First-principles data

crystal, symmetry, case, method, remark, result, measured
MgS6Se2Zn7, #156, -, DFT-PBEsol, -, hole effective mass (harmonic mean over directions) 0.395 m_0, -
CuSSeV, #25, -, DFT-PBEsol, -, cell length a 3.856 Å; cell length b 3.862 Å; c 5.248 Å; D_calc 4.791 g/cm³; average nearest-neighbor distance ⟨dNN⟩ 2.292 Å; distance from selenium to the closest atom in its first coordination shell 2.410 Å, -
MnTiO3, Imma, -, CHGNet 0.3.0 (machine-learned potential), not the ground state, softest optical mode frequency at q = 0 (negative if unstable) -86.16 cm-1, -
AlO4P, #152, with the lattice vectors of FePO4, HSE03, -, theoretical smallest direct gap 6.861 eV, -
MnZnO2, P3m1, +1.6% uniaxial strain along [1-100], rigid-ion Morse (force field), not the ground state, V/N 12.7 Å3/atom, -
K4P2Sn, #166, -, DFT-PBEsol, -, softest optical mode frequency at q = 0 (negative if unstable) -144.2 cm-1, -
La2Fe3AuSi4, P-4m2, -, DFT (r2SCAN), not the ground state, density of states N(E) averaged over approximately EF ± 0.2 eV 0.446 states/eV per atom; near-EF spin polarization -30.91 %; highest spin moment of any atom 2.780 Bohr magnetons, -
pyrite-type CoSe2, -, -1% strain applied along the [111] axis, PET-MAD-S 1.6 (machine-learned potential), -, V/N 16.3 Å3/atom, unstrained CoSe2 (Pa-3): volume = 16.76 Å³/atom (diffraction)
MoSe6Te2W3, #156, -, rev-vdW-DF2, -, hole effective mass (harmonic mean over directions) 0.951 m_0, -
GeO2, #181, -, MACE-MPA-0+D3(BJ) (machine-learned potential), -, V/N 16.5 Å3/atom, GeO2 (P42/mnm): volume = 9.20 Å³/atom (diffraction)
Br3Cl3K2Mo, #160, -, DFT-PBE, -, V/N 30.8 Å3/atom, -
As2GeOSi, #4, -, DFT (r2SCAN), -, hole effective mass (harmonic mean over directions) 0.620 m_0, -